compound	space group	case	theory	remark	result	measured
trigonal Mg2Al2S3Te2	P-3m1, no. 164	(0001) biaxial strain, ε = -0.8%	r2SCAN+D3(BJ)	without LO-TO splitting	highest-frequency Γ mode without LO–TO splitting 578 1/cm	-
monoclinic RbKAgAs	P21/m, no. 11	-	r2SCAN+D3(BJ)-ATM	-	volume 30.6 Å³ per atom	-
trigonal RuCo2Ag	P3m1, no. 156	-	r²SCAN	-	lowest optical-branch frequency at the BZ center (negative for an imaginary mode) 62.88 1/cm	-
monoclinic NaO3 (sodium ozonide)	P21, no. 4	-0.5% uniaxial deformation along [001]	r2SCAN+rVV10	-	volume 12.6 Å³ per atom	unstrained NaO3 (Imm2): volume 13.33 Å³/atom (diffraction)
monoclinic Mg2SiGe2	Cm, no. 8	-	GGA-PBEsol	-	lowest optical-branch frequency at the BZ center (negative for an imaginary mode) 60.91 1/cm	-
MgGeAs2	I-42d	-	LDA	-	Γ-point frequency of the computational cell's topmost phonon branch 295.2 1/cm	-
Zr3Ti3AgIn	R3	-	r²SCAN	-	formation enthalpy -0.10 eV atom⁻¹	-
monoclinic In3BAs3Sb	Pm, no. 6	-	PET-MAD-S 1.6 (machine-learned potential)	-	Hill shear modulus 25.19 GPa; E_Hill 65.89 GPa; Poisson's ratio νH in the Hill approximation 0.308; calculated Vickers hardness (empirical relation) 3.804 GPa; polycrystalline longitudinal sound velocity 3.999 km s⁻¹; aggregate shear-wave velocity VS 2.108 km s⁻¹	-
trigonal Cu3In2	P-3m1, no. 164	-	GGA-PBEsol	-	c-axis resistivity scaling figure of merit (ρ0λ) 13.88 10⁻¹⁶ Ω m²	-
tetragonal KMg4SbBi2	P4/mmm, no. 123	+1.6% uniaxial deformation along [001]	LAK	-	calculated Eg^dir 1.073 eV	-
monoclinic Sr6In2GaSi3	C2, no. 5	-	SG4	-	formation enthalpy -0.43 eV atom⁻¹	-
orthorhombic BaCdPt2In	F222, no. 22	-	GGA-PBEsol	doubtful: it relaxed to a cell whose proportions differ from the given one's by over 8%	formation enthalpy -0.59 eV atom⁻¹	-
tetragonal In2SbTe	P4/mmm, no. 123	-	HISS	-	K0 56 GPa	-
cubic ordered Mg0.25Cd0.75Se	P-43m, no. 215	-	r²SCAN	-	D_calc 4.991 g/cc; average nearest-neighbor distance 2.607 angstrom; unit cell dimension a 6.086 angstrom; mean distance between the selenium site and the 4 closest atoms 2.636 angstrom	-
cubic MgYPdRh	F-43m, no. 216	-	LDA	-	volume 17.1 Å³ per atom	-
In2NP	P3m1	-	PBE0	-	calculated bandgap 0.45 eV	-
trigonal In2Al2NAs3	P3m1, no. 156	-	AM05	-	volume 22.2 Å³ per atom	-
tetragonal LiIn2BiS2	I-4m2, no. 119	-	GAM	-	electronic density of states near the Fermi level (within about 0.2 eV) 0.199 states/eV per atom	-
rhombohedral ordered SnS0.25Se0.25Te0.5	R3m, no. 160	-	HLE17	doubtful	directional harmonic mean hole mass ⟨1/mh*⟩⁻¹ 0.746 m_e	-
orthorhombic AlB4N5	Imm2, no. 44	-	GGA-PBEsol	-	Hill shear modulus 266.8 GPa; E_Hill 630.6 GPa; Poisson's ratio νH in the Hill approximation 0.182; calculated Vickers hardness (empirical relation) 40.29 GPa; polycrystalline longitudinal sound velocity 14.04 km s⁻¹	-
Pt2P3N	P21	-	r²SCAN	-	average distance between each N atom and its closest neighbour 1.690 angstrom	-
zinc-blende manganese mononitride	-	-	r²SCAN	-	formation enthalpy -0.25 eV atom⁻¹	-
monoclinic Cu3AlGa2S6	C2/m, no. 12	-	HSE	-	calculated bandgap 1.83 eV	-
rhombohedral ordered In0.8Ga0.2P0.4Sb0.6	R3m, no. 160	(0001) in-plane biaxial strain of +2.4%, no out-of-plane cell relaxation	r²SCAN	-	energy difference ΔE with respect to the unstrained lattice 12.93 meV atom⁻¹; average in-plane stress (σxx + σyy)/2 (tensile > 0) 2.713 GPa	-